First-principles data

Compound	Space group	Case	Theory	Remark	Result	lab value
BeF2	P6222	-	DFT-PBEsol	-	unit-cell edge length a 4.891 Å; c 5.355 Å	a = 4.9, c = 5.38 Å (diffraction)
Cd1 O2 Pb1	P4mm, no. 99	freestanding sheet, 4-layer	rev-vdW-DF2	doubtful	E_vac − E_VBM 3.56 eV	-
Ni1 Pt1	P-6m2, no. 187	(11-20) surface, 8.2 Å slab	DFT-PBE	-	total magnetic moment per atom 0.61 μ_B/atom	-
hP12-WB2	P6_3/mmc, no. 194	C(B) (site 2 of 3), 1 in every 32 substituted	DFT-PBE	-	unit-cell edge length a 3.008 Å; c 14.13 Å; average distance from the impurity site to the 3 nearest atoms 1.689 Å; relative change in volume per atom -0.256 %	-
B33 ZrNi	Cmcm, no. 63	-	PET-OMat-S (machine-learned potential)	-	cell volume per atom 16.7 Å^3/atom	volume = 16.65 Å³/atom (diffraction)
MoPt2-type VNi2	-	(0 0 1) surface, 3.7 Å slab	DFT-PBEsol	-	density of states within about 0.2 eV of the Fermi energy 1.963 states/eV per atom	-
Hf4 N7 Ti3	R-3m, no. 166	P(N) (site 3 of 4), 4.76% P doping	DFT-PBEsol	-	density of states within about 0.4 eV of the Fermi energy 0.356 states/eV per atom	-
VSn3O8	Immm	-	AM05	-	cell volume per atom 11.9 Å^3/atom	-